Computed values

r²SCAN gives Ga3ScO6 (space group R-3) (R-3 site ordering, fraction of unlike pairs = 50%) (remark: doubtful) a hole mass (harmonic mean over directions) of 2.031 m_e.
PBE gives PbSeO4 (space group C2/c) (remark: doubtful: it includes the strain energy of another functional's geometry) a formation energy of -0.87 eV per atom. As measured, PbSeO4 (P21/c) has a formation enthalpy of -609.6 kJ/mol (298.15 K).
optB88-vdW predicts that IrNiCu (space group Fmm2) (remark: doubtful: it includes the strain energy of another functional's geometry) has a formation energy of 0.19 eV per atom.
PBE gives hexagonal CuSe a volume of 20.5 Å³ per atom. When CuSe (P63/mmc) is measured, the volume is 19.31 Å³/atom (diffraction).